Calculated properties

r2SCAN gives trigonal Mn3LiTe4 (P-3m1, #164) a ρ of 5.80 g cm⁻³, an E_coh of 3.17 eV atom⁻¹ and a density of states at the Fermi level of 0.40 per eV per atom. r2SCAN gives monoclinic BeNa2Si5O12 (C2, #5) a cell volume per atom of 9.8 Å^3/atom. HSE06 gives tetragonal CaSiAs2 (I-42d, #122) a theoretical electronic band gap of 1.47 eV. r²SCANh gives orthorhombic Mg4K3Se4Br3 (Cmc21, #36) a cell volume per atom of 30.8 Å^3/atom. r²SCAN+rVV10 predicts that monoclinic ScNa3Cl6 (P21/c, #14) has a ρ of 2.37 g cm⁻³, an E_hull (compound itself excluded from the hull) of -5 meV per atom and an E_coh of 3.85 eV atom⁻¹. HSE06 gives tetragonal AuLiF4 (P-42c, #112) a theoretical smallest valence-to-conduction band separation at the same k-point of 3.97 eV. LDA gives cubic Be2CuPt (Fm-3m, #225) a cell volume per atom of 10.2 Å^3/atom. r²SCAN+U gives rhombohedral Fe3MnLi3O8 (R-3m, #166) a cell volume per atom of 9.7 Å^3/atom. r2SCAN predicts that cubic Re2TiZr (Fm-3m, #225) has a K_0 of 221 GPa. r²SCAN+D4 gives PCl3 (P-1) a cell volume per atom of 28.2 Å^3/atom. r²SCAN+rVV10 predicts that monoclinic SnBr2 (P21/m, #11) has a cell volume per atom of 34.3 Å^3/atom. HSEsol gives hexagonal YLiBr2 (P63/mmc, #194) a cell volume per atom of 21.9 Å^3/atom. r2SCAN gives RbCu3V4O12 (Im-3) an E_form of -1.94 eV atom⁻¹. r2SCAN gives orthorhombic Y2O3 (Pmma, #51) a net magnetization of 0.00 Bohr magnetons per atom. r²SCAN with independent particles and G0W0's gap, at long wavelengths gives monoclinic AlCs3O3 (P21/c, #14) (gap: G0W0, wavelength: 589, thickness: 500) a long-wavelength refractive index (IPA) of 1.72 and an IPA birefringence Δn(0) in the static limit of 0.011. r2SCAN predicts that tetragonal Mo2B (I4/mcm, #140) has a shear modulus of 157 GPa and a Young's modulus of 402 GPa. r²SCAN+U gives monoclinic CoI2 (C2, #5) a ρ of 2.54 g cm⁻³ and an E_hull (compound itself excluded from the hull) of 19 meV per atom. Experiment gives CoI2 (β) a density of 5.45 g/cm³ (298 K). r2SCAN predicts that La2Ti2SiO9 (C2/m) has a theoretical electronic band gap of 3.10 eV. r²SCAN+U gives orthorhombic NiMnBO3F (Pna21, #33) a cell volume per atom of 10.3 Å^3/atom. PBEsol gives Cu2VO3(PO4) (Cm) a frontier d-electron bandwidth W of 1.00 eV, a t_max (frontier d bands) of 0.156 eV and a variation in orbital energy among the frontier d orbitals of 0.00 eV. PBE gives cubic SiO2 (I4132, #214) a cell volume per atom of 26.8 Å^3/atom. Measurements on SiO2 (P3121) find a volume of 12.56 Å³/atom (diffraction). r2SCAN gives monoclinic LaSbO3 (P21/c, #14) a cell volume per atom of 17.1 Å^3/atom. r2SCAN gives monoclinic AuLaO2F2 (C2/c, #15) an E_form of -2.31 eV atom⁻¹. r2SCAN predicts that cubic Ni6Mg2BH (Fm-3m, #225) has an E_form of -0.25 eV atom⁻¹.